First-principles data

| crystal | space group | system | method | remark | result | measured |
|---|---|---|---|---|---|---|
| CeFe2Si2 | I4/mmm | - | SevenNet-l3i5 (machine-learned potential) | - | average volume per atom 15.3 Å^3/atom | - |
| In2O3 | #60 | +3% biaxial strain in the (010) plane | hybrid DFT (HSE06) | without LO-TO splitting | ω_max(Γ) 589 cm-1 | In2O3 (Ia-3): highest zone-centre phonon 636 cm⁻¹ (at 10 K, by Raman spectroscopy, on a single crystal) |
| Zn2RhBa | #160 | - | DFT-PBEsol | - | C13 23.92 GPa; C33 84.29 GPa; C44 10.57 GPa; unscreened plasma energy averaged over polarisation directions 3.554 eV; ab-plane unscreened plasma frequency 4.047 eV; c-axis unscreened plasma energy 2.264 eV | - |
| In4Al3P6As | R3m | - | PET-OMAD-S (machine-learned potential) | without LO-TO splitting | ω_max(Γ) 435 cm-1 | - |
| ZnAu | #51 | on the lattice of AuAg | PBEsol+D3(BJ) | - | near-Fermi-level density of states (DOS, window half-width ≈ 0.4 eV) 0.305 states/eV per atom | - |
| NaLaIn2Br6 | R3 | - | DFT (r2SCAN) | - | average volume per atom 36.8 Å^3/atom | - |
| PtInSi | F-43m | - | SG4 | without LO-TO splitting | ω_max(Γ) 196 cm-1 | - |
| InY2 | #194 | +2.4% uniaxial strain along [1-100] | hybrid DFT (HSE06) | without LO-TO splitting | ω_max(Γ) 168 cm-1 | - |
| Sn2SSeTe2 | Pm | - | LDA+SOC | - | near-Fermi-level density of states (DOS, window half-width ≈ 0.2 eV) 0.307 states/eV per atom | - |
| NiCoMg4O6 | #12 | - | hybrid DFT (HSE06) | - | enthalpy of formation -2.37 eV atom⁻¹ | - |
| Ga2ZnSe2Te2 | #1 | - | DFT-PBEsol | - | average volume per atom 26.6 Å^3/atom | - |
| AgHfPO5 | C2/c | - | HISS | - | frequency of the lowest Γ-point optical mode (negative values denote imaginary frequencies) 39.90 cm-1 | - |